Simulation summary

At the MACE-MPA-0 (machine-learned potential) level, BaPtSb2 (P2/m, No. 10) shows a volume of 30.8 Å³/atom.
At the PBEsol level, Cs2InBr5 (P4/mmm) shows a volume of 39.8 Å³/atom.
According to r²SCAN+SOC, In2GaNAs2 (P3m1, No. 156) has a volume of 21.9 Å³/atom.
At the PET-MAD-S 1.6 (machine-learned potential) level, GaSe (Fm-3m, No. 225) shows a volume of 20.4 Å³/atom. When GaSe (P63/mmc) is measured, the volume is 24.13 Å³/atom (diffraction).
According to r2SCAN, SrGaN (P4/nmm, No. 129) has a volume of 18.7 Å³/atom.
At the r²SCAN+SOC level, LaGa2 (Fd-3m, No. 227) shows a volume of 21.6 Å³/atom. In the lab, LaGa2 (P6/mmm) shows a volume of 23.72 Å³/atom (293 K, diffraction).
According to rigid-ion Morse (force field), MgSiO3 (R3c) (at 3 GPa) has a volume of 8.8 Å³/atom. In the lab, MgSiO3 (Pbca) at ambient pressure shows a volume of 10.41 Å³/atom (diffraction).
According to r²SCAN+rVV10, HfTiRh2As2 (P-4m2, No. 115) has a volume of 17.4 Å³/atom.
At the PBEsol level, HfTiMnNi (P4mm, No. 99) shows a volume of 14.1 Å³/atom.
According to MS2, hexagonal close-packed Al (-1.6% uniaxial strain along [0001]) has a volume of 16.3 Å³/atom. Measurements on unstrained Al (Fm-3m) find a volume of 16.41 Å³/atom (diffraction).
At the r2SCAN level, LiPtH (P4/mmm, No. 123) shows a volume of 10.2 Å³/atom.
According to HSE06, Ta3Nb3Cd3Ag (Amm2, No. 38) has a volume of 18.8 Å³/atom.
According to PET-OMat-S (machine-learned potential), ZrSc5C3 (Cm, No. 8) has a volume of 17.7 Å³/atom.
At the MACE-MPA-0 (machine-learned potential) level, ZnCdGa4O8 (C2/m) shows a volume of 11.3 Å³/atom.
According to PET-OMat-S (machine-learned potential), GeC (P4_2/mnm, No. 136) has a volume of 12.8 Å³/atom.
According to HISS, CaZn2WAs4 (I-42m, No. 121) has a volume of 25.4 Å³/atom.
At the r²SCAN+D3(BJ)-ATM level, Ga3AlN3As (Cm) shows a volume of 13.4 Å³/atom.
At the r2SCAN level, MgC2 (P4_2/mnm, No. 136) (+0.8% biaxial strain in the (110) plane) shows a volume of 12.9 Å³/atom.
At the MS-PBEl level, inverse perovskite La3InO shows a volume of 26.1 Å³/atom.
At the WC level, CaLiAs (I4/mmm) shows a volume of 21.5 Å³/atom.
At the PET-OMat-S (machine-learned potential) level, Pb5S2Se3 (Immm, No. 71) shows a volume of 28.8 Å³/atom.
According to r²SCAN+SOC, TaNb3Ni2 (Amm2, No. 38) (-0.8% biaxial strain in the (100) plane) has a volume of 15.3 Å³/atom.
At the PET-OMat-S (machine-learned potential) level, KNaGe2H6 (Pm) (remark: doubtful: it relaxed to a cell whose proportions differ from the given one's by over 8%) shows a volume of 17.6 Å³/atom.
According to PBEsol, AuInSn2 (P4/mmm, No. 123) has a volume of 23.7 Å³/atom.